DFT results

Within r²SCAN, AuCuIn2Se4 (I-4) is found to have a lattice constant a of 5.919 Å, a lattice constant c of 11.90 Å, a density of 6.423 g/cm³ and a mean distance to the nearest neighbour of 2.495 Å.
SrMgPd2Ga (I-4m2, #119) was studied in r²SCAN (remark: doubtful: the k-mesh, or the interpolation on it, may be too coarse), where its lattice constant a equals 4.258 Å and its lattice constant c equals 11.51 Å.
Within r²SCAN, Mg2Cd4S3Se3 (P3m1, #156) (+1% biaxial strain in the (0001) plane) is found to have a lattice constant a of 4.250 Å, a lattice constant c of 20.32 Å, a density of 4.343 g/cm³, a mean distance to the nearest neighbour of 2.552 Å, a shortest distance from S to its first shell of neighbours of 2.455 Å and a longest distance from S to its first shell of neighbours of 2.572 Å.
In3Ga4SbAs6 (Cm, #8) was studied in r²SCAN, where its lattice constant a equals 18.32 Å, its lattice constant b equals 4.179 Å, its lattice constant c equals 10.22 Å, its density equals 5.465 g/cm³, its mean distance to the nearest neighbour equals 2.514 Å and its β of the conventional cell equals 111.9 °.
GeP2 (germanium diphosphide) (Pa-3, #205) (at 16 GPa) was studied in r²SCAN, where its lattice constant a equals 5.705 Å, its density equals 4.813 g/cm³, its mean distance to the nearest neighbour equals 2.197 Å, its shortest distance from Ge to its first shell of neighbours equals 2.405 Å, its longest distance from Ge to its first shell of neighbours equals 2.405 Å and its change in volume equals -12.61 %.
Cd2HfSnO6 (R3, #146) (-1.5% biaxial strain in the (0001) plane) was studied in r²SCAN, where its lattice constant a equals 5.452 Å, its lattice constant c equals 14.46 Å, its density equals 8.275 g/cm³, its mean distance to the nearest neighbour equals 2.071 Å, its shortest distance from Cd to its first shell of neighbours equals 2.195 Å and its longest distance from Cd to its first shell of neighbours equals 2.203 Å.
Within r²SCAN, ordered Mg0.75Zn0.25Te (P-43m, #215) (+3% biaxial strain in the (111) plane) is found to have a lattice constant a of 6.463 Å, a density of 3.998 g/cm³, a mean distance to the nearest neighbour of 2.740 Å, a shortest distance from Te to its first shell of neighbours of 2.677 Å, a longest distance from Te to its first shell of neighbours of 2.841 Å and a strain normal to the (111) plane of -2.195 %.
Within r²SCAN, Bi2O2Te (bismuth oxytelluride) (I4/mmm, #139) is found to have a lattice constant a of 3.989 Å, a lattice constant c of 12.79 Å, a density of 9.426 g/cm³ and a mean distance to the nearest neighbour of 2.561 Å. In experiments on Bi2O2Te (I4/mmm), a = 3.98, c = 12.7 Å (tetragonal layered).